DFT (r2SCAN) gives Cu3Au-type MnPd3 a mean atomic volume of 14.9 Å³/atom. As measured, MnPd3 (I4/mmm) has a volume of 14.83 Å³/atom (diffraction).
DFT (r2SCAN) gives D03 Fe3Ni a mean atomic volume of 11.6 Å³/atom.
r2SCAN+U gives MnMoO4 in I4_1/a, no. 88 a mean atomic volume of 11.5 Å³/atom. Experimentally, MnMoO4 (C2/m) has a volume of 14.23 Å³/atom (diffraction).
DFT (r2SCAN) predicts that ZnTa2O6 in P4_2/mnm, no. 136 has a mean atomic volume of 11.5 Å³/atom. Experimentally, ZnTa2O6 (Pbcn) has a volume of 11.32 Å³/atom (diffraction).
hybrid DFT (HSE06) gives SrZnBiH in P4/nmm, no. 129 a mean atomic volume of 22.5 Å³/atom.
HSE06+D3 predicts that orthorhombic La2TiO5 has a mean atomic volume of 15.0 Å³/atom. In experiments on it, the volume is 15.46 Å³/atom (293 K, diffraction).
rev-vdW-DF2 gives P2O in Cmce, no. 64 a mean atomic volume of 17.6 Å³/atom.
r2SCAN+rVV10 gives AgAuSb2Te2 in Cc, no. 9 a mean atomic volume of 27.7 Å³/atom.